First-principles data

With WC, we obtain for γ-TiCu (space group P4/nmm) (remark: doubtful) a mean carrier speed at the Fermi energy of 3.869 10⁵ m/s.
With HSE06@PBE, we obtain for K₂PbSnI₆ (space group No. 123) a theoretical E_gap of 1.3 eV.
With GGA-PBEsol, we obtain for AgAu₂ (space group No. 71) (biaxial ε_∥ = -4.5%, (001) plane) (remark: without LO-TO splitting) a highest phonon wavenumber at q = 0 (without LO–TO splitting) of 157 cm⁻¹.
Calculations on Co₉Rh (space group No. 38) with GGA-PBE yield a mean atomic volume of 11 Å³/atom.
As measured, Na3Sb (P63/mmc) has a band gap of 1.1 eV (hexagonal, n-type photocathode). With PBE+D3(BJ), we obtain for hexagonal trisodium antimonide (space group No. 194) a theoretical E_gap of 0.4 eV.
Calculations on YInAl₂N₄ (space group No. 160) with LAK yield a CBM effective mass of 0.55 m_0.
Calculations on CdSnF₆ (space group No. 148) with r²SCAN yield a CBM effective mass of 0.54 m_0.
With GW (G₀W₀@PBE), we obtain for antifluorite Li2S (space group Fm-3m) a theoretical smallest valence-to-conduction band gap at the same k-point of 6.021 eV.
Measurements on PtSi (oP8, Pnma) find a = 5.93 Å (on the paper's own axes). Measurements on unstrained PtSi (Pnma) find a density of 12.4 g/cm³ (300 K). Calculations on orthorhombic PtSi (space group Pnma) (-3.6% biaxial strain in the (001) plane) with r²SCAN yield an a-axis lattice constant of 5.419 Å, a b-axis length of 3.484 Å, a c lattice constant of 6.165 Å, a D_calc of 12.74 g/cc, a ⟨d_NN⟩ of 2.405 Å and a minimum distance from Pt to its nearest neighbors of 2.405 Å.
Calculations on Cd5ZnP2BiAs (space group Amm2) with GGA-PBEsol yield a mean atomic volume of 24 Å³/atom.
With GGA-PBE, we obtain for GaBO₂S (space group No. 46) (applied [010]–[001] shear of +3.6%) a strain energy of 1.164 meV atom⁻¹ and a tangential stress of 0.736 GPa.
With LDA, we obtain for CdHgSSe (space group No. 160) an a-axis lattice constant of 4.191 Å, a c lattice constant of 20.56 Å, a D_calc of 6.755 g/cc and a ⟨d_NN⟩ of 2.545 Å.
Calculations on CdZnSe₂ (space group No. 160) (biaxial ε_∥ = -1%, (0001) plane) with LDA yield a lowest q = 0 optical phonon frequency ν_opt (minus sign if imaginary) of 39.90 cm⁻¹.
With LDA, we obtain for GeSnSe2Te (space group R3m) a D(E) averaged from about 0.2 eV below to about 0.2 eV above E_F of 0.388 states/eV per atom.
Calculations on TiVC₂ (space group No. 166) with GGA-PBEsol yield a mean atomic volume of 9 Å³/atom.
With LDA, we obtain for a two-dimensional crystal of TaSnS₄ a work function φ of 5.7 eV.
With PET-OMAD-S (machine-learned potential), we obtain for SiGe (space group Cm) a mean atomic volume of 21 Å³/atom.
With GGA-PBE, we obtain for Fe₂Rh₂In₂Pb₃ (space group No. 69) a largest single-site spin moment (m_max) of 2.540 μB.
With GGA-PBE, we obtain for Cd₃Se₂Te (space group No. 164) a D(E) averaged from about 0.2 eV below to about 0.2 eV above E_F of 0.235 states/eV per atom.
Measurements on unstrained ZnGeP2 (I-42d) find a hole mass of 0.5 m_e (260 to 430 K, transport). Calculations on chalcopyrite ZnGeP2 (space group I-42d) (-3% biaxial strain in the (001) plane) with GGA-PBE yield a hole effective mass m_h* harmonically averaged over directions of 0.186 m_0, a strain energy of 15.61 meV atom⁻¹ and a mean biaxial stress (tension positive) of -4.157 GPa.
Calculations on LaLuSc₂O₆ (space group No. 164) (biaxial ε_∥ = -0.5%, (0001) plane) with GGA-PBE yield a mean atomic volume of 14 Å³/atom.
With PBEsol0, we obtain for sodium cobalt oxide (NaCoO₂) (space group No. 59) a largest single-site spin moment (m_max) of 1.933 μB.
With GGA-PBE, we obtain for Fe₃CoPt₄Ag₄ (space group No. 25) a mean atomic volume of 15 Å³/atom.
As measured, unstrained RuB2 (Pmmn) has a volume of 8.97 Å³/atom (diffraction). Calculations on ruthenium diboride (RuB₂) (space group No. 59) (biaxial ε_∥ = +0.8%, (001) plane) with r²SCAN yield a mean atomic volume of 9 Å³/atom.
Calculations on Au₂In₃Sb (space group No. 160) (biaxial ε_∥ = +2%, (0001) plane) with GGA-PBE (remark: doubtful) yield a strain energy of 4.706 meV atom⁻¹.
With LDA, we obtain for a two-dimensional crystal of VSeTe a work function φ of 5.5 eV.
With PET-OMat-S (machine-learned potential), we obtain for Ag₃Cu₃SnSb (space group No. 25) a formation energy from the elements of 0.1 eV/atom.
When unstrained GeO2 (phase not stated) is measured, the density is 4.228 g/cm³ (298 K). With GGA-PBE, we obtain for germanium(IV) oxide (GeO₂) (space group No. 9) (biaxial ε_∥ = -0.75%, (001) plane) an a-axis lattice constant of 5.159 Å, a b-axis length of 8.965 Å, a c lattice constant of 8.670 Å, a D_calc of 3.467 g/cc, a ⟨d_NN⟩ of 1.760 Å and a minimum distance from Ge to its nearest neighbors of 1.755 Å.
As measured, MnNi3 (Pm-3m) has a volume of 11.60 Å³/atom (diffraction). Calculations on MnNi₃ (space group No. 221) with LDA yield a mean atomic volume of 10 Å³/atom.
Calculations on one-dimensional long-period superstructure PdCu3 (space group P4/mmm) with r²SCAN yield a D(E) averaged from about 0.4 eV below to about 0.4 eV above E_F of 0.272 states/eV per atom.
Calculations on Ga₅AlP₆ (space group No. 156) (biaxial ε_∥ = -0.5%, (0001) plane) with GGA-PBE yield a static relative permittivity of 12.
In the lab, Co0.75Mn0.25 (alloy, Fm-3m) shows a saturation moment per atom of 0.5 μB (magnetisation). Calculations on MnCo₃ (space group No. 221) with LDA (remark: doubtful) yield a net magnetization of 0.4 μB per atom.